Calculated properties

ZnIn2GeAs4 (I-42m, No. 121) by r2SCAN (remark: doubtful: the gap is so narrow that the bands may be inverted) → hole effective mass (harmonic mean over directions) 0.052 m_e
NaScTe2 (P63/mmc, No. 194) by r2SCAN → G_Hill 16.71 GPa, Hill-averaged Young's modulus 43.35 GPa, second-order elastic constant C11 71.05 GPa, second-order elastic constant C12 21.57 GPa, second-order elastic constant C13 18.52 GPa
C26H16O2 (P21/c, No. 14), at 1 gigapascals by HSE06+D3 → cell volume per atom 9.2 Å³ per atom; vs measured: C26H16O2 (P21/c) at ambient pressure: volume = 10.26 Å³/atom (296 K, diffraction)
SnGeSi7C3 (Cm, No. 8), biaxial ε_∥ = -4.5%, (001) plane by r2SCAN → lattice constant a 12.88 Å, unit-cell edge length b 3.285 Å, lattice constant c 8.625 Å, density 3.967 g/cc, average nearest-neighbor distance 2.009 Å, minimum distance from C to its nearest neighbors 1.837 Å
VFe2Pd6 (Fmmm, No. 69) by PET-OMat-S (machine-learned potential) → formation energy -0.19 eV/atom
SrMg2Au2Sn2 (R-3m) by rMS-RPBEl → DOS within ~0.2 eV of E_F 0.237 states/eV per atom
CO2 (carbon dioxide) (R-3m, No. 166), at 0.5 gigapascals by r2SCAN+D3(BJ) → cell volume per atom 13.1 Å³ per atom; vs measured: CO2 (Pa-3) at ambient pressure: volume = 14.82 Å³/atom (150 K, diffraction)
Sn2PtS6 (C2/m, No. 12), biaxial ε_∥ = -0.5%, (001) plane by HSE06+D3 → calculated electronic band gap 2.31 eV
Sc2MnTeO8 (Cmmm), spins ferromagnetic by PBEsol → cell volume per atom 11.2 Å³ per atom
TaVS2Se2 (R3m, No. 160), in the TaMoS2Se2 lattice by rev-vdW-DF2 → average nearest-neighbor distance 2.460 Å, ⟨d_NN⟩ (V site, 6-fold coordination) 2.443 Å
La2CdS4 (Fd-3m, No. 227) by WC (remark: doubtful) → hole effective mass (harmonic mean over directions) 0.778 m_e
LiLa2AuO2Se2 (P-4m2, No. 115) by MACE-MPA-0+D3(BJ) (machine-learned potential) (remark: without LO-TO splitting) → ω_max(Γ) 449 cm^-1
C6H11NO2 (P-1), +1% uniaxial strain along [010] by r2SCAN+D3(BJ) → cell volume per atom 7.6 Å³ per atom; vs measured: unstrained C6H11NO2 (P-1): volume = 8.07 Å³/atom (293 K, diffraction)
EuCu4P3 (P4/mmm) by r2SCAN → DOS within ~0.2 eV of E_F 0.328 states/eV per atom, spin polarisation of the electronic states near the Fermi level 24.19 %, G_Hill 57.49 GPa, Hill-averaged Young's modulus 147.1 GPa, second-order elastic constant C11 200.2 GPa, second-order elastic constant C12 49.13 GPa
SrMg6Al2 (P4/mmm) by PBEsol → cell volume per atom 24.0 Å³ per atom
TaNb3As2P2 (Cm) by PBEsol → formation energy -0.90 eV/atom
Al6Te2S (C2/m) by PET-OMat-S (machine-learned potential) → lowest ω_opt(Γ) (< 0 if imaginary) -68.27 cm^-1
ScBi2FeO6 (R-3, No. 148) by MACE-MPA-0 (machine-learned potential) → second-order elastic constant C44 42.36 GPa, ν_VRH 0.274, longitudinal wave velocity of the polycrystalline aggregate 4.706 km s⁻¹, S-wave velocity of the polycrystalline material 2.626 km s⁻¹, Debye temperature (elastic) 364.1 K
YBa2Ag3O6 (P4/mmm), at 4 GPa by r2SCAN-L → DOS within ~0.4 eV of E_F 0.113 states/eV per atom
VFeGaC (P-3m1, No. 164) by r2SCAN → cell volume per atom 11.2 Å³ per atom
PdCu2Al3 (P4/mmm), -1.6% biaxial strain in the (001) plane by r2SCAN → cell volume per atom 13.3 Å³ per atom
Mg3CdIr4Rh4Al4 (P-43m, No. 215) by HSE06 (remark: doubtful: it includes the strain energy of another functional's geometry) → formation energy -0.87 eV/atom
In2GeCl6 (P-3m1, No. 164) by DD-RSH-CAM → calculated electronic band gap 2.64 eV
Mg2GdAg (I4/mmm) by r2SCAN → calculated electronic band gap 0.00 eV